Computed values

tetragonal RbFe2Cl2F5 in #139 by r2SCAN+rVV10 → V/N 17.2 Å^3/atom
VF3 in Fd-3m by r²SCAN → V/N 17.3 Å^3/atom; vs experimental value: VF3 (R-3c): volume = 12.95 Å³/atom (diffraction)
monoclinic Sc4Fe2AlSi3 in #8 by r²SCAN → V/N 17.0 Å^3/atom
tetragonal Y3Au7In2 in #139 by r²SCAN → V/N 20.6 Å^3/atom
Pd2Au2PbSb3 in Imm2 by r²SCAN → V/N 22.5 Å^3/atom
tetragonal TiNi6Al in #123 by r²SCAN → V/N 11.2 Å^3/atom
ThCuSn in I41md by PBE → V/N 24.1 Å^3/atom
monoclinic Na4P2O7 in #8 by r²SCAN → V/N 13.0 Å^3/atom; vs experimental value: Na4P2O7 (P212121): volume = 13.09 Å³/atom (diffraction)
orthorhombic CrSbS3 in #62 by PBE → V/N 20.7 Å^3/atom
orthorhombic Rb3TlSn4 in #40 by PBE → V/N 45.1 Å^3/atom
trigonal SrBiSbO6 in #149 by r²SCAN → V/N 15.3 Å^3/atom
orthorhombic Cs2Zn3S4 in #21 by PBE → V/N 26.4 Å^3/atom
AgCrF5 in P-1 by r2SCAN+U → V/N 13.2 Å^3/atom
CsNiCl3-type CsCdBr3 by r²SCAN → V/N 35.3 Å^3/atom; vs experimental value: CsCdBr3 (P63mc): volume = 34.87 Å³/atom (293 K, diffraction)
Cu4NiS4 in I4/m by r²SCAN → V/N 16.6 Å^3/atom
hexagonal LiIr3 in #194 by r²SCAN → V/N 13.5 Å^3/atom; vs experimental value: LiIr3 (Imm2): volume = 13.57 Å³/atom (diffraction)
hexagonal ThFe3Ni2 in #191 by r²SCAN → V/N 14.8 Å^3/atom
orthorhombic NaLiO in #62 by r²SCAN → V/N 9.8 Å^3/atom
GaMoO3 in R-3 by r2SCAN+U+rVV10 → V/N 10.7 Å^3/atom
rhombohedral Ti3VFe5Al in #166 by r²SCAN → V/N 12.2 Å^3/atom
MnRhBi3 in Cmmm by r2SCAN+rVV10 → V/N 25.0 Å^3/atom
hcp Ni in #194 by PBE → V/N 10.9 Å^3/atom; vs experimental value: Ni (Fm-3m): volume = 10.94 Å³/atom (diffraction)
orthorhombic CsMoO2F3 in #74 by r²SCAN → V/N 18.4 Å^3/atom; vs experimental value: volume = 17.89 Å³/atom (diffraction)
monoclinic K2RuF6 in #12 by r2SCAN+rVV10 → V/N 14.1 Å^3/atom